Simulation summary

At the HSEsol level, monoclinic Rb2SnTe4Zn2 [C2/m] shows a calculated electronic band gap of 0.94 eV.
At the r2SCAN meta-GGA level, orthorhombic CoMoTi [Imma] shows a calculated electronic band gap of 0.00 eV.
According to HSE06 hybrid DFT, tetragonal AgLiMgTe2 [I-4m2] has a calculated electronic band gap of 1.54 eV.
At the HISS level, tetragonal AsPdRu [P4/nmm] shows a calculated electronic band gap of 0.00 eV.
According to HSE06 hybrid DFT, rhombohedral CsIrS2 [R-3m] has a calculated electronic band gap of 2.27 eV.
According to GLLB-SC, cubic AlN [F-43m] has a calculated electronic band gap of 6.00 eV. Measurements on it find a band gap of 5.34 eV (zincblende).
According to evGW0@r2SCAN, rhombohedral AsCdGaS [R3m] has a calculated electronic band gap of 1.65 eV.
According to BEEF-vdW, hexagonal Ag4Al2HfTi [P-6m2] has a calculated electronic band gap of 0.00 eV.
At the OFR2 level, SiGe4C [P3m1] (+1.5% uniaxial strain along [1-100]) shows a calculated electronic band gap of 0.00 eV.
At the HSE06 hybrid DFT level, half-Heusler PtSbSc shows a calculated electronic band gap of 0.96 eV.
According to GW (G0W0@r2SCAN), monoclinic Cd2Pb4S3Se3 [C2/m] ([010] axis strained by +2.25%, remaining dimensions unchanged) has a calculated electronic band gap of 1.02 eV.
At the HSE06 hybrid DFT level, cubic MoV2W [Fm-3m] (at 1.5 gigapascals) shows a calculated electronic band gap of 0.00 eV.
At the GW (G0W0@PBEsol) level, LaAl [Pm-3m] shows a calculated electronic band gap of 0.00 eV. Experiment gives LaAl (Cmcm) a band gap of 0 eV (a metal, no gap).
At the B1WC level, perovskite GdO3Sc (ε_[100] = +1%, uniaxial) shows a calculated electronic band gap of 5.69 eV.
At the mTASK level, h-BN [P63/mmc] shows a calculated electronic band gap of 6.29 eV. Experimentally, it has a band gap of 5.9 eV (hexagonal).
At the LDA (VWN) level, hexagonal Ni5V [P-62m] shows a calculated electronic band gap of 0.00 eV.